First-principles data

We ran r2SCAN on Zn2Rh7Ca3 (R-3m, No. 166) and found that its formation energy is -0.45 eV per atom.
We ran r2SCAN+rVV10 on Zn2Ca2Sb3 (C2/m, No. 12) and found that its formation energy is -0.71 eV per atom.
We ran r2SCAN on Zn2RuMn (P4/mmm, No. 123) and found that its formation energy is -0.17 eV per atom.
We ran r2SCAN on GaZn2MgLa4 (R-3m, No. 166) and found that its formation energy is -0.34 eV per atom.
We ran r2SCAN on LaCu2Sn (Pmmn) and found that its formation energy is -0.41 eV per atom.
We ran r2SCAN on ZnPd6Ba2Si (R-3m, No. 166) and found that its formation energy is -0.61 eV per atom.
When Ga4Pt3Y (P4/mmm, No. 123) is calculated with r2SCAN, the formation energy is -0.85 eV per atom.
When Co2CuLi2O6 (C2/m, No. 12) is calculated with r2SCAN+U, the formation energy is -1.34 eV per atom.
When PtAs2 (Pa-3, No. 205) is calculated with r2SCAN, the formation energy is -0.59 eV per atom. Experiment gives it a formation enthalpy of -176 kJ/mol (give or take 0.051, at 298 K, from decomposition pressures by torsion effusion).
We ran r2SCAN on CrInCoS3 (P21/m, No. 11) and found that its formation energy is -0.63 eV per atom.
We ran r2SCAN+U+rVV10 on FeRaBr4 (I4122, No. 98) and found that its formation energy is -1.58 eV per atom.
We ran r2SCAN on EuBa6Cl2F12 (P-6, No. 174) and found that its formation energy is -4.00 eV per atom.
We ran r2SCAN on GeO2 (C2, No. 5) and found that its formation energy is -1.74 eV per atom. Experimentally, GeO2 (amorphous) has a formation enthalpy of -540 kJ/mol.
We ran r2SCAN on RbCoNbSe3 (P21/m) and found that its formation energy is -0.95 eV per atom.
When WNdO4Cl (C2/m, No. 12) is calculated with r2SCAN, the formation energy is -2.82 eV per atom.
We ran r2SCAN on Sc8RuZn2 (C2/m) and found that its formation energy is -0.29 eV per atom.
When SnZnLa2Se5 (Cmc21, No. 36) is calculated with r2SCAN+rVV10, the formation energy is -1.54 eV per atom.
When ZnCrO4 (C2/m) is calculated with r2SCAN, the formation energy is -1.75 eV per atom.
We ran r2SCAN+rVV10 on C4H5N5O2 (P21/c, No. 14) and found that its formation energy is -0.25 eV per atom.
When Mg3In4Sn (C2/m) is calculated with r2SCAN, the formation energy is -0.08 eV per atom.
We ran r2SCAN on PtAu2 (I4/mmm) and found that its formation energy is 0.03 eV per atom.
We ran r2SCAN on La2Pd6Ge (R-3m) and found that its formation energy is -0.85 eV per atom.
When NbCoAl (P-62m) is calculated with r2SCAN, the formation energy is -0.34 eV per atom.
When GdO2H2Cl (Pnma, No. 62) is calculated with r2SCAN+rVV10, the formation energy is -2.32 eV per atom.
When MnBaO2I (Cmcm, No. 63) is calculated with r2SCAN+U+rVV10, the formation energy is -2.32 eV per atom.
When L21 Ni2MgSb is calculated with r2SCAN, the formation energy is -0.20 eV per atom.
We ran r2SCAN on GaAu14Sb (Amm2, No. 38) and found that its formation energy is 0.03 eV per atom.
When C15 Al2Eu is calculated with r2SCAN, the formation energy is -0.44 eV per atom.
We ran r2SCAN on In3Mg5Ba2 (P-4m2, No. 115) and found that its formation energy is -0.26 eV per atom.
We ran r2SCAN on TaZrCa2N4 (P2/m, No. 10) and found that its formation energy is -1.61 eV per atom.
We ran r2SCAN on PdCa2Na3O6 (C2/m, No. 12) and found that its formation energy is -1.85 eV per atom.
We ran r2SCAN on PdIr2Rh9 (P4/mmm, No. 123) and found that its formation energy is 0.01 eV per atom.